First-principles data

## Y2Mo2O7 pyrochlore, Sr_{Y} center, 1 in 8
BEEF-vdW results
average DOS within approximately ±0.4 eV of the Fermi level: 0.293 states/eV per atom
electron spin polarization in an energy window around EF: 96.90 %
M_tot per cell: 15 μB
maximum local spin moment: 1.723 μB

## In4Au3SnBi [P3m1], Pb substituting for In (site 2 of 4), 1 in 16
DFT-LDA results
average DOS within approximately ±0.4 eV of the Fermi level: 0.376 states/eV per atom

## magnetite (Fe3O4) [Fd-3m], Re_{Fe} center (6-fold site), 8.33% Re
optPBE-vdW results
remark: doubtful
average DOS within approximately ±0.4 eV of the Fermi level: 0.891 states/eV per atom
electron spin polarization in an energy window around EF: -47.46 %
M_tot per cell: 44.58 μB
maximum local spin moment: 3.767 μB

## WMo7 [P4/mmm], neutral Mo-on-W antisite, 32-atom cell
DFT-LDA results
average DOS within approximately ±0.4 eV of the Fermi level: 0.683 states/eV per atom

## Ti3Ta2Al2C3 [R-3m], Al_{Ti}[0] center (6-fold site), 40-atom cell
HISS results
average DOS within approximately ±0.4 eV of the Fermi level: 0.220 states/eV per atom

## Sc3ZrSn2 [P-4m2], neutral Sc-on-Zr antisite, 24-atom cell
HSE12 results
average DOS within approximately ±0.4 eV of the Fermi level: 0.438 states/eV per atom

## MnB [Cmcm]
r2SCAN+rVV10 results
average DOS within approximately ±0.4 eV of the Fermi level: 0.348 states/eV per atom
electron spin polarization in an energy window around EF: 8.34 %
maximum local spin moment: 2.213 μB

## Cr2NiB2 [Immm], Co substituting for Ni, 1 in 7
DFT (r2SCAN) results
average DOS within approximately ±0.4 eV of the Fermi level: 0.599 states/eV per atom

## IrRh5Pt2Al8 [Fmmm]
hybrid DFT (HSE06) results
average DOS within approximately ±0.4 eV of the Fermi level: 0.207 states/eV per atom
E_mix (ref. Rh3PtAl4 and Ir3PtAl4, both Pmmm): -2.745 meV atom⁻¹

## MoAl4 [Cm], Cd_{Mo} center (10-fold site), 1 in 6
hybrid DFT (HSE06) results
average DOS within approximately ±0.4 eV of the Fermi level: 0.217 states/eV per atom

## Ca9Ag18CdGa17 [I4mm]
hybrid DFT (HSE06) results
average DOS within approximately ±0.4 eV of the Fermi level: 0.419 states/eV per atom

## SnGe2 [I-4m2], Sb_{Ge} center (next to 4 Sn), 1 in 20
hybrid DFT (HSE06) results
average DOS within approximately ±0.4 eV of the Fermi level: 0.146 states/eV per atom

## SrZn [Pnma], C_{i}[0] center, 32-atom cell
r2SCAN+rVV10 results
average DOS within approximately ±0.4 eV of the Fermi level: 0.744 states/eV per atom

## Co2NiAgAl4 [C2/m]
DFT (PBEsol) results
average DOS within approximately ±0.4 eV of the Fermi level: 0.481 states/eV per atom

## MgScPt [P31m], Cd_{Mg} center, 1 in 9
r2SCAN+SOC results
average DOS within approximately ±0.4 eV of the Fermi level: 0.679 states/eV per atom

## VPt6Pd [P4/mmm], Vac_{Pt}[0] center (next to 2 Pd, 8 Pt and 2 V), 32-atom cell
DFT (PBEsol) results
average DOS within approximately ±0.4 eV of the Fermi level: 1.015 states/eV per atom

## VWRhPt [Pmmm], Ta_{W} center, 1 in 8
DFT (PBEsol) results
average DOS within approximately ±0.4 eV of the Fermi level: 0.654 states/eV per atom

## SrCu3 [R-3m], Ag_{Cu} center (site 1 of 2), 16.7% Ag
DFT (PBEsol) results
average DOS within approximately ±0.4 eV of the Fermi level: 0.399 states/eV per atom

## Mg2ScZn [P4mm], Al substituting for Zn, 1 in 8
optB88-vdW results
average DOS within approximately ±0.4 eV of the Fermi level: 0.692 states/eV per atom

## CoGa4Al [I4/mcm], Pb_{Al} center, 1 in 4
DFT (r2SCAN) results
average DOS within approximately ±0.4 eV of the Fermi level: 0.328 states/eV per atom

## V7Al [R-3m]
hybrid DFT (HSE06) results
average DOS within approximately ±0.4 eV of the Fermi level: 0.853 states/eV per atom

## Ge10Si5C [Pm]
r2SCAN+SOC results
average DOS within approximately ±0.4 eV of the Fermi level: 0.072 states/eV per atom

## TiMo3Te8 [Cm], I_{Te} center (site 1 of 4), 1 in 16
hybrid DFT (HSE06) results
average DOS within approximately ±0.4 eV of the Fermi level: 0.202 states/eV per atom

## Mg2ScCu9 [C2/m], neutral Mg vacancy, 36-atom cell
DFT (PBEsol) results
average DOS within approximately ±0.4 eV of the Fermi level: 0.458 states/eV per atom

## Sr3Pd6Bi2Sb [P-3m1], Sb_{Bi}[0] center, 36-atom cell
DFT (r2SCAN) results
average DOS within approximately ±0.4 eV of the Fermi level: 0.323 states/eV per atom

## La6BiO12 [R-3], F substituting for O (next to 1 Bi), 1 in 24
hybrid DFT (HSE06) results
average DOS within approximately ±0.4 eV of the Fermi level: 0.607 states/eV per atom

## V5S8 [C2/m]
hybrid DFT (HSE06) results
average DOS within approximately ±0.4 eV of the Fermi level: 0.184 states/eV per atom
electron spin polarization in an energy window around EF: 68.14 %
maximum local spin moment: 2.005 μB
experiment: ordered moment 1.5 μB (for V, neutron diffraction)

## Zr5Sn3N [P6_3/mcm], Zr_{i}[0] center, 36-atom cell
DFT (PBEsol) results
average DOS within approximately ±0.4 eV of the Fermi level: 0.531 states/eV per atom

## ZrPdIn2 [P4/mmm]
rev-vdW-DF2 results
average DOS within approximately ±0.4 eV of the Fermi level: 0.471 states/eV per atom

## Mn5Ni [P-62m]
r2SCAN+rVV10 results
average DOS within approximately ±0.4 eV of the Fermi level: 1.193 states/eV per atom

## YbGa2Al2 [I4/mmm]
HISS results
average DOS within approximately ±0.4 eV of the Fermi level: 0.251 states/eV per atom

## MnTe2 [Cmcm], Te_{Mn}[0] center, 24-atom cell
vdW-DF2 results
average DOS within approximately ±0.4 eV of the Fermi level: 0.434 states/eV per atom
electron spin polarization in an energy window around EF: 4.70 %
M_tot per cell: 3.225 μB
maximum local spin moment: 3.053 μB